Computed values

PBE predicts that LiHo12Mn6 (Im-3) has a formation enthalpy of 0.12 eV per atom.

PBEsol gives La2O3 (P6/mmm) (+2% biaxial strain in the (0001) plane) a strain energy per atom of 8.910 meV atom⁻¹ and a mean biaxial stress (tension positive) of 3.303 GPa.

PBEsol predicts that MnFe2Co2 (Imm2) (-3% uniaxial strain along [100]) (remark: doubtful) has a density of states within about 0.2 eV of the Fermi energy of 1.538 states/eV per atom, a spin polarisation in the vicinity of the Fermi level of 2.88 %, a largest on-site spin moment of 1.335 μB, a strain energy per atom of 9.055 meV atom⁻¹ and a uniaxial stress σ (positive in tension) of -11.26 GPa.

PBEsol gives AgIn (P4/mmm) (+3% biaxial strain in the (110) plane) a density of states within about 0.2 eV of the Fermi energy of 0.340 states/eV per atom, a ⟨v_F⟩ of 12.18 10⁵ m/s, a strain energy per atom of 8.492 meV atom⁻¹ and a mean biaxial stress (tension positive) of 2.350 GPa.

PBEsol predicts that KLi4NbO5 (P-1) has an average volume per atom of 10.8 Å3/atom.

GLLB-SC predicts that a free-standing 2D crystal of GeP (remark: doubtful) has a m_e* of 0.28 m₀.

PBE gives PtCoSi2 (Pmc21) a density of states within about 0.2 eV of the Fermi energy of 0.240 states/eV per atom, a G_Hill of 95.46 GPa and an isotropic Young's modulus in the Voigt–Reuss–Hill (VRH) scheme of 244.7 GPa.

BLYP predicts that In3GaSbAs3 (R3m) has an average volume per atom of 31.9 Å3/atom.

PBEsol predicts that In2GaAlSb4 (Pmm2) has a d_max from In to its first coordination shell of 2.803 Å.

PBE predicts that Hf2Zr3O10 (I4/mmm) (-1.5% biaxial strain in the (001) plane, other dimensions held) has a calculated lowest direct band-gap energy E_dir of 3.556 eV.

SevenNet-0 (machine-learned potential) predicts that HfZrN2 (P-6m2) has a lowest ω_opt(Γ) (< 0 if imaginary) of 134.6 cm⁻¹.

r2SCAN+D3(BJ) predicts that BiIr2NbS8 (Pmn21) (-1% biaxial strain in the (001) plane) (remark: doubtful: the gap is so narrow that the bands may be crossed or inverted) has a calculated bandgap energy of 0.11 eV.

r²SCAN gives Y2Zr2O7 (Fd-3m) (-2.4% biaxial strain in the (001) plane) an average volume per atom of 12.7 Å3/atom.

r2SCAN+SOC predicts that rock-salt ScAs (Fm-3m) has an average volume per atom of 20.5 Å3/atom. In the lab, it shows a volume of 20.39 Å³/atom (diffraction).

LDA predicts that GeBi3SbTe7 (P3m1) has a hole effective mass (harmonic mean over directions) of 0.073 m₀.

Stillinger-Weber (force field) predicts that Cd4Zn2S3Se3 (P3m1) has a bulk modulus K of 65 GPa.

PBEsol gives Ga3AlAs4 (P3m1) (+1.5% biaxial strain in the (0001) plane) an a-axis length of 4.072 Å, a c of 26.24 Å, a ρ of 4.724 g cm⁻³, a mean nearest-neighbor separation of 2.475 Å, a minimum distance from Al to its nearest neighbors of 2.472 Å and a d_max from Al to its first coordination shell of 2.482 Å.

PBE+D3(BJ) predicts that HfF2Br2 (Cmmm) (remark: doubtful) has a m_e* of 1.17 m₀.

r²SCAN predicts that Sn2TiGeS4Se4 (C2) (on the lattice of Sn2SiGeS4Se4) has a calculated bandgap energy of 1.39 eV.

PBE gives LaYAl2O6 (R32) (+2.4% biaxial strain in the (0001) plane, other dimensions held) a calculated bandgap energy of 4.45 eV.

PET-MAD-S 1.6 (machine-learned potential) predicts that Ni2InSb (Pmn21) (-2% uniaxial strain along [010]) has an average volume per atom of 16.1 Å3/atom.

PBE predicts that LiCr2InF8 (I422) (+2.4% biaxial strain in the (001) plane, other dimensions held) (remark: doubtful) has a hole effective mass (harmonic mean over directions) of 5.091 m₀.

PBEsol gives SnSi11 (C222) (at 12 GPa) an average volume per atom of 14.6 Å3/atom.

r²SCAN predicts that CsO (Immm) (on the lattice of RbO) has a lowest ω_opt(Γ) (< 0 if imaginary) of 93.66 cm⁻¹.

r²SCAN gives MgSiO3 (Imm2) a m_e* of 0.39 m₀.

PBE predicts that Sr2ZrNbO6 (P4/mmm) (started as P4mm) has an average volume per atom of 14.0 Å3/atom.

SevenNet-0 (machine-learned potential) predicts that InGaAlN3 (P3m1) has a lowest ω_opt(Γ) (< 0 if imaginary) of 93.42 cm⁻¹.

LDA gives MgCdZn2S4 (P3m1) a formation enthalpy of -0.98 eV per atom.

PBEsol predicts that BaSrTiZrO6 (F-43m) (remark: doubtful) has a hole effective mass (harmonic mean over directions) of 1.189 m₀.

PBE+D3 predicts that AgAl5Se8 (F-43m) has a calculated bandgap energy of 0.35 eV.

PBE predicts that spinel CdCr2S4 (Fd-3m) (-0.5% biaxial strain in the (001) plane) has an average volume per atom of 19.5 Å3/atom. When unstrained CdCr2S4 (Fd-3m) is measured, the volume is 19.05 Å³/atom (diffraction).

PBE predicts that CrB-type CaSi (at 8 GPa) (remark: without LO-TO splitting) has a maximum zone-center phonon frequency (no LO-TO splitting) of 426 cm⁻¹. When CaSi (Cmcm) is measured, the highest zone-centre phonon is 355.9 cm⁻¹ (film, micro-Raman at room temperature).